First-principles data

ordered PdIn0.5Al0.5 (No. 225); DFT (r2SCAN); plasma frequency anisotropy ω_p,mid/ω_p,max along the principal axes: 1
Sr2Cd3O5 (No. 160), start: r²SCAN; GW (G0W0 from r²SCAN); theoretical energy band gap: 2.16 eV
Li2PdBr6 (No. 162); r²SCAN, of the electrons alone, at long wavelengths; optical anisotropy Δn: 0.335; refractive index n: 2.262
NaTl2YCl6 (No. 225); r²SCAN+rVV10; density ρ: 4.28 g/cc; signed distance to the hull of all other phases (positive above): 47 meV per atom; cohesive energy per atom: 3.78 eV per atom
TlC4N3 (No. 167); DFT (r2SCAN); average volume per atom: 16.6 A^3/atom
AlPS4 (No. 112); r²SCAN, averaged at 300 K; ⟨m_h*⟩: 1.97 m₀
Hg2(OH)Cl (Cm); DFT (r2SCAN); density ρ: 7.15 g/cc; signed distance to the hull of all other phases (positive above): 23 meV per atom; cohesive energy per atom: 2.15 eV per atom
CdAs2 (No. 98); hybrid DFT (HSE06); theoretical energy band gap: 0.91 eV [measured: band gap 1.0 eV (approximate value, crystalline)]
TiNbB4 (No. 191); DFT (r2SCAN); r2SCAN resistivity of a square wire of width 8 nm at room temperature: 16.3 μΩ-cm
RbTlI2Br2 (I4mm); r²SCAN, of the electrons alone; refractive index n: 2.060
CdI2-type GeI2 (P-3m1); r²SCAN+rVV10; theoretical energy band gap: 2.18 eV [measured: band gap 2.59 eV (optical measurement)]
NaAs4O6Br (No. 191); r²SCAN+rVV10; lowest optical phonon frequency at Γ: -89 cm^-1; highest Γ-point phonon frequency including LO–TO splitting: 818 cm^-1